First-principles data

Compound & Space group & Theory & Result & lab value \\
\hline
monoclinic Cu2SiSe3 & Cc & HSEsol & net magnetic moment μ 0.0 μB/atom & - \\
ZnPt11Sn12Te12 & P1 & r2SCAN+rVV10 & elastic shear modulus 52 GPa; modulus of elasticity in tension 134 GPa & - \\
rhombohedral MgNiO2 & R-3m & HSE06 hybrid DFT & calculated energy band gap 5.1 eV & - \\
monoclinic CaScInTeSe6 & C2 & r2SCAN meta-GGA & elastic shear modulus 22 GPa; modulus of elasticity in tension 54 GPa & - \\
hexagonal Au & P63/mmc & r2SCAN+rVV10, at 300 K with vibrations & vibrationally corrected r²SCAN volume at 300 K 19.25 Å³/atom & Au (Fm-3m): volume 16.88 Å³/atom (293 K, diffraction) \\
orthorhombic IrOsSbTeSeS(001) surface & Pca21 & r2SCAN+rVV10 & surface energy per unit area 1.4 J/m^2 & - \\
monoclinic Ti5OsSi12O36 & C2 & r2SCANh & volumetric mass density 3.57 g cm⁻³ & - \\
monoclinic RhTi23O48 & Cm & r2SCAN+U & bulk modulus 197 GPa & - \\
monoclinic NaDyO2 & C2/c & r2SCAN+rVV10 & me* 0.67 mₑ & - \\
Sr8NiFe6RhO24 & P4/mmm & r2SCAN meta-GGA & largest atomic magnetic moment 3.01 μ_B; Js 0.65 T; absolute value of the spin polarization at EF 24 %; energetic preference for ferromagnetism over the lowest-lying alternative ordering 26 meV per magnetic atom & - \\
triclinic CsSnTe2 & P-1 & r2SCAN+rVV10 & average volume per atom 43 Å³/atom & - \\
tetragonal SrY6ThON7 & P4/mmm & r2SCAN+rVV10 & net magnetic moment μ 0.0 μB/atom & - \\